DFT results

Within MS2, BaPbTi2O6 (space group Pmm2) (in the BaPbZr2O6 lattice) is found to have a computed band gap of 2.05 eV. In experiments on KNbO3 (P4mm), the volume is 12.98 Å³/atom (diffraction). cubic perovskite potassium niobium oxide was studied in revPBE, where its volume equals 13.3 Å³ per atom. Measurements on unstrained PbTiO3 (P4mm) find a density of 7.9 g/cm³ (single crystal). Measurements on unstrained PbTiO3 (tetragonal perovskite, P4mm) find a = 3.902, c = 4.143 Å. tetragonal lead titanium oxide (space group P4mm) (-1% isotropic strain within the (001) plane) was studied in DFT-PBE, where its lattice constant a equals 3.803 Å, its lattice constant c equals 4.855 Å, its density equals 7.166 g/cm³, its mean distance to the nearest neighbour equals 1.989 Å, its shortest distance from Ti to its first shell of neighbours equals 1.750 Å and its longest distance from Ti to its first shell of neighbours equals 1.750 Å. trirutile-type lithium hexafluoromolybdate(IV) (space group P4_2/mnm) was studied in RPBE (remark: doubtful: it includes the strain energy of another functional's geometry), where its formation energy equals -2.58 eV per atom. As measured, CdS (greenockite, P63mc) has a band gap of 2.4 eV. rocksalt cadmium(II) sulfide was studied in HSE03, where its computed band gap equals 1.06 eV. ZrV3Si4 (space group Pm) was studied in RPBE, where its volume equals 14.7 Å³ per atom. Within DFT (LDA), 4H-gold (space group P6_3/mmc) is found to have a density of states at the Fermi level of 0.298 states/eV per atom. Within LDA (VWN), K4PtNi (space group R-3m) (uniaxial strain ∥ [1-100]: +2%) (remark: doubtful) is found to have a density of states within about 0.2 eV of the Fermi level of 0.671 states/eV per atom and a largest spin moment on one atom of 0.142 μB. Rb2SnO2 (space group P2_12_12_1) (-1% isotropic strain within the (001) plane) was studied in DFT-PBE, where its lowest optical phonon at the zone centre (negative if imaginary) equals 28.34 cm⁻¹. Within DFT-PBEsol, PtNi6 (space group C2/m) (FM state) is found to have a volume of 11.2 Å³ per atom. KCdSb (space group P4/nmm) (+1% isotropic strain within the (001) plane) was studied in PET-OMat-S (machine-learned potential), where its volume equals 33.7 Å³ per atom. When TaC (Fm-3m) is measured, the volume is 11.04 Å³/atom (diffraction). rocksalt tantalum monocarbide was studied in DFT-PBEsol, where its volume equals 11.0 Å³ per atom. Within DFT-PBE, ordered Hf0.6Ti0.4N (space group R-3m) (-1.6% isotropic strain within the (0001) plane) is found to have a volume of 10.7 Å³ per atom. When AlSb (F-43m) is measured, the bulk modulus is 58.1 GPa. wurtzite AlSb (space group P63mc) was studied in DFT-PBE, where its bulk modulus equals 50 GPa. Within PBEsol+D3(BJ), In2AlP2Sb (space group P3m1) is found to have a density of states within about 0.2 eV of the Fermi level of 0.048 states/eV per atom. Within DFT-PBEsol, CdZnSSe (space group P3m1) is found to have a volume of 23.6 Å³ per atom. CrMoN2 (space group P-3m1) (P-3m1 order with 62% unlike pairs) was studied in DFT-PBE (remark: doubtful: the cells may differ in a second way, such as a distortion that only some of them made, so their differences needn't come from the stated change), where its volume equals 9.2 Å³ per atom. Nb2CN (space group P-3m1) (ordered, space group P-3m1, 8% unlike pairs) was studied in PW91, where its density of states within about 0.4 eV of the Fermi level equals 0.392 states/eV per atom. NaLiTa2S6 (space group R3) was studied in MACE-MPA-0 (machine-learned potential) (remark: doubtful: the cell is unstable against strain in DFT), where its elastic constant C11 equals 69.18 GPa, its elastic constant C12 equals 35.65 GPa, its elastic constant C13 equals 27.87 GPa, its elastic constant C33 equals 79.23 GPa and its elastic constant C44 equals -4.74 GPa. ordered Sc0.5Ga0.5N (space group P3m1) was studied in PET-MAD-S 1.6 (machine-learned potential), where its elastic constant C44 equals 59.10 GPa, its Poisson's ratio (Hill average) equals 0.324, its longitudinal speed of sound in a polycrystal equals 7.161 km/s, its transverse speed of sound in a polycrystal equals 3.654 km/s and its elastic Debye temperature equals 520.1 K. Ba4AlSn3 (space group Pmm2) (+3.6% isotropic strain within the (001) plane) was studied in PET-MAD-S 1.6 (machine-learned potential), where its volume equals 41.1 Å³ per atom. K2TaSbO6 (space group P4/mmm) was studied in DFT-PBE, where its volume equals 13.0 Å³ per atom. Experimentally, unstrained Ba2NiWO6 (perovskite, Fm-3m) has an ordered moment of 2.3 μB (for Ni, neutron diffraction). double perovskite barium nickel tungstate (strained +6.75% in shear between [110] and [001]) was studied in MS2, where its largest spin moment on one atom equals 1.707 μB, its energy relative to the unstrained cell equals 16.67 meV/atom and its shear stress equals 6.077 GPa. Within RPBE, MnFe3 (space group C2/m) is found to have a magnetic moment of 0.00 μB per atom.